First-principles data

When Ta2VO4 (#58) is calculated with DFT-r2SCAN, the volume is 11.4 Å3/atom.

We ran DFT-r2SCAN on TiMoB4 (#191) and found that its bulk modulus K is 289 GPa.

We ran DFT-r2SCAN on KAl2H7 (#2) and found that its decomposition energy (negative if stable) is 7 meV/atom.

When LaSb3F12 (#160) is calculated with r²SCAN+D3, the density is 5.17 g/cm³ and the decomposition energy (negative if stable) is 56 meV/atom.

When Rb2ReI2Cl4 (I4/m) is calculated with r²SCAN+rVV10, the calculated lowest direct bandgap is 1.98 eV.

When Li3BiF6 (#2) (gap: HSE06, wavelength: 589, thickness: 500) is calculated with an independent-particle absorption spectrum (r²SCAN, shifted to HSE06's gap), the calculated absorption onset relative to the band gap is 0.29 eV, the spread of the absorption onset energy E_onset between polarisations is 0.15 eV, the α(589 nm) is 0.00 per μm, the theoretical maximum solar cell efficiency for a film 500 nm thick is 0.0 %, the n at 589 nm is 1.64 and the double refraction for 589 nm light is 0.027.

We ran DFT-PBE on RbLiMoO4 (#173) and found that its volume is 19.0 Å3/atom.

We ran DFT-r2SCAN on MnCoNi (#129) and found that its heat of formation is -0.13 eV atom⁻¹.

We ran DFT-r2SCAN on Cu2HgS2 (Amm2) and found that its density is 6.82 g/cm³, its decomposition energy (negative if stable) is 65 meV/atom and its cohesive energy (E_coh) is 3.01 eV atom⁻¹.

When OsP (Pnma) is calculated with r²SCAN+rVV10, the heat of formation is -0.23 eV atom⁻¹.

When ordered TlBr0.5Cl0.5 (#166) (start: r²SCAN) is calculated with G₀W₀@r²SCAN, the smallest direct quasiparticle gap from G0W0 on top of r2SCAN is 3.91 eV and the ΔEg (direct minus fundamental, G0W0 from r²SCAN) is 0.00 eV.

We ran DFT-HSE06 on BiCdO2Cl (#107) and found that its calculated band gap Eg is 2.48 eV.

When RbTaSe3 (#36) is calculated with r²SCAN+rVV10, the density is 5.89 g/cm³, the cohesive energy (E_coh) is 4.59 eV atom⁻¹ and the DOS at EF is 0.069 per eV per atom.

When BaCuSb (#194) is calculated with DFT-r2SCAN, the volume is 29.2 Å3/atom.

We ran DFT-r2SCAN on LiTiO(PO4) (#62) and found that its heat of formation is -2.84 eV atom⁻¹.

When GdLuO3 (R3c) is calculated with DFT-r2SCAN, the magnetic moment per atom is 0.00 μB per atom.

We ran DFT-r2SCAN on LaOs2P2 (I4/mmm) and found that its density is 10.71 g/cm³, its decomposition energy (negative if stable) is 32 meV/atom, its cohesive energy (E_coh) is 6.27 eV atom⁻¹ and its DOS at EF is 0.56 per eV per atom.

When Ca3V2O8 (#166) is calculated with DFT-r2SCAN, the volume is 13.9 Å3/atom.

When LiLaGdTe3 (#63) is calculated with DFT-PBE, the magnetic moment per atom is 0.00 μB per atom.

When ZrSnO4 (P2/c) is calculated with r²SCAN+rVV10, the density is 6.26 g/cm³ and the cohesive energy (E_coh) is 6.31 eV atom⁻¹.

We ran DFT-r2SCAN on Nb3B4 (#71) and found that its bulk modulus K is 284 GPa.

When NaLi2SrH6 (#225) is calculated with DFT-r2SCAN, the volume is 10.4 Å3/atom.

We ran r²SCANh on Th3PaO8 (#65) and found that its heat of formation is -4.14 eV atom⁻¹.

We ran r²SCAN+rVV10 on MgAl2S4 (#160) and found that its density is 2.45 g/cm³, its decomposition energy (negative if stable) is 181 meV/atom and its cohesive energy (E_coh) is 4.32 eV atom⁻¹.

We ran LAK on Li6AlP3 (#8) and found that its density is 1.79 g/cm³ and its decomposition energy (negative if stable) is 34 meV/atom.

As measured, FeNbO4 (alloy, Pbcn) has a band gap of 2.08 eV (photoelectrochemical spectral response). When FeNbO4 (#109) is calculated with DFT-HSE06, the calculated lowest direct bandgap is 3.48 eV.

We ran DFT-r2SCAN on ordered Zr1.5Ti0.5S3 (#12) and found that its magnetic moment per atom is 0.00 μB per atom.

Experiment gives EuSO4 (BaSO4 type, Pnma) a density of 5.38 g/cm³ (X-ray diffraction). We ran DFT-r2SCAN on EuSO4 (#14) and found that its density is 5.18 g/cm³, its decomposition energy (negative if stable) is -79 meV/atom and its cohesive energy (E_coh) is 5.11 eV atom⁻¹.

When ThAgPO (P4/nmm) is calculated with DFT-r2SCAN, the calculated band gap Eg is 0.17 eV.

When Hg2ScAlF6 (#225) is calculated with DD-r²SCANH with spin-orbit coupling, the calculated band gap Eg is 2.26 eV.

When CuV3S6 (R3) is calculated with DFT-r2SCAN, the heat of formation is -0.96 eV atom⁻¹.

We ran DFT-r2SCAN on HoRu2Ge2 (#139) and found that its heat of formation is -0.70 eV atom⁻¹.